Simulation summary

According to Boltzmann equation in r2SCAN, LiAlSe2 (I-42d) has a wave-like tunneling fraction of the lattice thermal conductivity at 300 K from the Boltzmann transport equation with r2SCAN of 0.96 %, a lattice thermal conductivity anisotropy ratio κ_max/κ_min at 300 K (BTE, r2SCAN) of 1.34, a r2SCAN phonon thermal conductivity κ_ph in the direction of poorest heat conduction at 300 K of 11.2 W m⁻¹ K⁻¹, an average phonon linewidth-to-frequency ratio at 300 K from the Boltzmann transport equation with r2SCAN of 1.07 % and a Tr(κ_L)/3 at 300 K from DFT (r2SCAN) and the Boltzmann transport equation of 12.42 W m⁻¹ K⁻¹.
At the DFT (r2SCAN) level, BaV2O6 (C222) shows a net magnetic moment μ of 0.00 μ_B/atom.
At the DFT (r2SCAN) level, MgB4 (Pnma) shows a lattice thermal conductivity along the a axis at 300 K from the Boltzmann transport equation with r2SCAN of 12.25 W m⁻¹ K⁻¹, a κ_L along b at 300 K (r2SCAN, phonon BTE) of 17.18 W m⁻¹ K⁻¹, a κ_L,c(300 K) from DFT (r2SCAN) + phonon BTE of 12.82 W m⁻¹ K⁻¹, a κ-weighted median phonon MFP (r2SCAN, BTE, 300 K) of 28.7 nm, an isotopically pure average lattice thermal conductivity at 300 K (r2SCAN, BTE) of 15.26 W m⁻¹ K⁻¹ and a four-phonon contribution to the total scattering rate of heat-carrying phonons at 300 K (BTE, r2SCAN) of 9.0 %.
At the DFT (r2SCAN) level, a Ta2Nb3Mo2(20-25) slab (R-3m, No. 166) shows a workfunction of 3.86 eV.
At the hybrid DFT (HSE06) level, Ca16Zr9Ta7O41N7 (P1, No. 1) shows a calculated minimum direct band gap of 3.50 eV.
According to r2SCAN+U+rVV10, SrCu3Mn4O12 (Im-3, No. 204) has a formation enthalpy of -1.73 eV atom⁻¹.
At the r2SCAN+rVV10, for the best-conducting or the mean polarisation level, MoAlSi (I4mm, No. 107) (remark: above a zero of ε1 at 0.49 eV that is too damped to count) shows a lowest plasmon resonance energy (max-conductivity or avg. polarization) of 20.42 eV.
At the DFT (r2SCAN) level, the (01-13) surface of Li3ScBi2 (P-3m1) shows a γ_surf of 0.52 J m⁻².
At the DFT (r2SCAN) level, a Sc4Co4Ge7(211) slab (I4/mmm, No. 139) shows a workfunction of 3.90 eV.
At the an optimally tuned hybrid (PBE-based, with a spin-orbit correction) level, Cu3TaTe4 (P-43m) shows a calculated difference between the minimum direct gap and the fundamental gap with the optimally tuned hybrid functional of 0.62 eV.
At the hybrid DFT (HSE06) level, orthorhombic lanthanum indium oxide shows a V/N of 14.0 A^3/atom. Experimentally, LaInO3 (Pnma) has a volume of 13.97 Å³/atom (295 K, diffraction).
At the r2SCAN+U level, KCoO2 (P6_3/mmc, No. 194) shows a D_calc of 4.91 g/cc and a formation energy with respect to competing phases of 73 meV/atom. Experimentally, KCoO2 (tetragonal, P4/nmm) has a density of 3.65 g/cm³ (powder, directly measured, not X-ray density).
At the HSE06 with spin-orbit coupling where it matters, at 300 K level, AgIn2AsTe2 (I-4m2, No. 119) shows a HSE06 electron DOS mass of 0.05 m_0.
At the G0W0@r2SCAN level, ScZr4N4 (I4/m) shows a G0W0 electron lifetime at 2 eV of 6.7 fs, an inelastic mean free path (IMFP) of 2 eV electrons from G₀W₀ of 3.05 nm, an inelastic mean free path (IMFP) of 5 eV electrons from G₀W₀ of 0.5 nm, a hot-hole lifetime at 2 eV (G0W0) of 5.1 fs and an inelastic mean free path (IMFP) of 2 eV holes from G₀W₀ of 1.6 nm.
According to a photodiode's simulation (drift-diffusion, with HSE06's gap and carriers and r2SCAN's spectrum), Tl2CeCu2S4 (C2/m, No. 12) (remark: for evenly absorbed light, since the calculation absorbs none) has a saturation photocurrent density of 0.3 A/cm².
According to r2SCAN+U, MgAu2O4 (I4_1/amd, No. 141) has a net magnetic moment μ of 0.00 μ_B/atom.
At the DFT (r2SCAN) level, barium tritelluride (P-42_1m, No. 113) shows a modulus of rigidity (G) of 17 GPa and an elastic modulus of 42 GPa.
At the DFT (r2SCAN) level, Nb4Co2N (Fd-3m, No. 227) shows a formation enthalpy of -0.53 eV atom⁻¹.
At the DFT (r2SCAN) level, Ta3Mo (Immm, No. 71) shows a median-to-maximum ratio of the plasma frequencies along the three principal axes of 0.85, a total solar absorptance of a smooth, flat surface of 36 %, a visible light transmittance of a film 200 nm thick of 0.00 %, a −ε′/ε″ (555 nm) of 0.00, a reflectivity at 555 nm of 51 % and a difference in %R between polarizations (λ = 555 nm) of 5 points.
According to Boltzmann equation in the hybrid HSE06, CdInSbTe (R3m, No. 160) has a coherence fraction κ_C/κ_L at 300 K (HSE06, BTE) of 0.77 %, a ratio of maximum to minimum directional lattice thermal conductivity at 300 K from the Boltzmann transport equation with HSE06 of 1.09, a lattice thermal conductivity along the least conductive direction at 300 K (BTE, HSE06) of 6.19 W m⁻¹ K⁻¹, a mean relative phonon linewidth at 300 K (BTE, HSE06) of 1.38 % and an average lattice thermal conductivity at 300 K (HSE06) of 6.5 W m⁻¹ K⁻¹.
According to DFT (r2SCAN), a Na3AlAs2(141) slab (Ibam, No. 72) has a γ_surf of 0.47 J m⁻².
According to hybrid DFT (HSE06), CuCdAlTe3 (C222) has a formation enthalpy of -0.52 eV atom⁻¹.
According to DFT (r2SCAN), Sc3IrZn2 (P-3m1) has a D_calc of 7.19 g/cc, a formation energy with respect to competing phases of -16 meV/atom, a crystal binding energy relative to isolated atoms of 4.38 eV atom⁻¹ and an electronic DOS g(E_F) of 0.34 per eV per atom.
At the TASK level, Mg3Al2Se6 (R-3m, No. 166) shows a TASK-calculated energy separation between the lowest direct gap and the fundamental gap of 0.10 eV.
At the DFT (r2SCAN) level, a Ti3Co5(111) slab (Cmmm, No. 65) shows a workfunction of 4.25 eV.
At the hybrid DFT (HSE06) level, Mn5O8 (C2/m, No. 12) shows a phonon MFP at 50% of cumulative κ_L at 300 K from the HSE06 Boltzmann transport equation of 49.8 nm and a relative contribution of four-phonon processes to the scattering of heat-carrying modes at 300 K, from the Boltzmann transport equation with HSE06 of 5.4 %.
At the Boltzmann equation in r2SCAN, with Gd's mass set to 88.9 level, Gd3SbO7 (Cmcm, No. 63) (temperature: 300, mass of: Gd, mass: 88.9) (remark: without scattering by spins) shows a b-direction κ_ph at 300 K from the Peierls–Boltzmann equation at the r²SCAN level, with one element assigned a different atomic mass of 2.25 W m⁻¹ K⁻¹ and a c-axis lattice thermal conductivity at 300 K from the Boltzmann transport equation in r2SCAN with the atomic mass of one element altered of 3.50 W m⁻¹ K⁻¹.
At the a learned potential, Reuss's bound at 300 K, on a structure that the potential relaxed and DFT didn't level, ZnTi4N3 (Cmcm) shows a Reuss bulk modulus at 300 K from a machine-learning interatomic potential of 190.1 GPa.
According to r2SCAN+rVV10, Mg2Ge3O8 (P4_332, No. 212) has a net magnetic moment μ of 0.00 μ_B/atom.
At the Boltzmann equation in r2SCAN, with Ba's mass set to 226 level, BaSn3O4 (P-62c) (temperature: 300, mass of: Ba, mass: 226.0) shows an average lattice thermal conductivity at 300 K (BTE, r2SCAN) with the atomic mass of one element changed of 3.25 W m⁻¹ K⁻¹, a lattice thermal conductivity along the most conductive direction at 300 K (BTE, r2SCAN, atomic mass of one element changed) of 6.27 W m⁻¹ K⁻¹, a lattice thermal conductivity along the least conductive direction at 300 K (BTE, r2SCAN, one element's atomic mass modified) of 1.73 W m⁻¹ K⁻¹, a κ_L,max/κ_L,min at 300 K (r²SCAN, BTE, mass of one element modified) of 3.62, a direction-averaged κ_L at 300 K without isotope scattering (r2SCAN phonon BTE, modified atomic mass for one element) of 3.28 W m⁻¹ K⁻¹ and an average phonon linewidth-to-frequency ratio at 300 K from the r2SCAN Boltzmann transport equation with the mass of one element modified of 2.73 %.
At the DFT (r2SCAN) level, a GeAs4O12(001) slab (Pbcn, No. 60) shows a γ_surf of 0.72 J m⁻².
According to DFT (r2SCAN), Nb4SiC2 (Cmcm) has a D_calc of 7.37 g/cc, a formation energy with respect to competing phases of 53 meV/atom, a crystal binding energy relative to isolated atoms of 7.18 eV atom⁻¹ and an electronic DOS g(E_F) of 0.36 per eV per atom.